formula	space group	theory	remark	formation enthalpy [eV atom⁻¹]	observed
Pt2CuLi	Pmmm	PBEsol	-	-0.26	-
MgSbSe2Br	C2/m	LDA	doubtful: it includes the strain energy of another functional's geometry	-0.90	-
NiAs-type AuSn	-	PBEsol	-	-0.21	formation enthalpy -30.5 kJ/mol, or -0.158 eV per atom (at 273 K, by metal solution calorimetry)
K2MgGeTe4	I-42m	WC	-	-0.69	-
Lu6In3PN2	C2/m	HSE06	-	-1.09	-
AgInSeTe	I212121	MS-PBEl	-	-0.32	-
ZB GaAs	-	RPA@r2SCAN	doubtful: it includes the strain energy of another functional's geometry	-0.44	formation enthalpy -0.384 eV/atom (zincblende, 298.15 K)
Mg3AlN3	P4/mmm	HSE06	-	-0.51	-
Al3BP4	P-4m2	optB86b-vdW	doubtful: it includes the strain energy of another functional's geometry	-0.42	-
NaMnSe2	I-4m2	HSE06	-	-0.80	-
Hf4CoSi	I422	r2SCAN	-	-0.44	-
Nb2MoRu	Fm-3m	LDA	-	-0.23	-
Ca4MgSe5	R-3m	HSE06	doubtful: it includes the strain energy of another functional's geometry	-2.03	-
Mg2BeZnSe4	I-42m	mBEEF	-	-1.08	-
AgTaWMo	Cmm2	r2SCAN	-	0.27	-
ordered Rb0.2K0.8F	C2/m	LDA	doubtful: it includes the strain energy of another functional's geometry	-2.90	-
TiVPd2Si4	P4/mmm	LDA	-	-0.51	-
InGaTeS2	Cmc21	LDA	-	-0.60	-
trigonal FeGa2S4	-	rVV10	-	-0.68	-
Ca2ZnH3O3F3	Cm	SevenNet-0+D3(BJ) (machine-learned potential)	-	-2.36	-
Si2O3	P21/c	PBEsol	-	-2.11	-
Sn2Cd2STe2Se	Pm	vdW-DF2	-	-0.38	-
Li2SnGeSe4	Cm	PBEsol	-	-0.68	-
Pd2Cu2InSn	I4mm	LDA	doubtful: it includes the strain energy of another functional's geometry	-0.25	-
YNbO4	C2/m	PBEsol	-	-3.20	-
Ca6HfO8	Fm-3m	r2SCAN+D3(BJ)	-	-3.41	-
Ba2Ge	Fm-3m	HSE06	-	-0.54	-
KLiMgSe2	I-4m2	LDA	-	-1.30	-
SrMg2Sn2	I4/mmm	HSE06	doubtful: it includes the strain energy of another functional's geometry	-0.48	-
Cs2AuI	Cmcm	r2SCAN	-	-1.10	-
KAgZn3O4	Cm	MACE-MPA-0 (machine-learned potential)	-	-1.26	-
Mg2CdBN3	P63/mmc	LDA	-	-0.89	-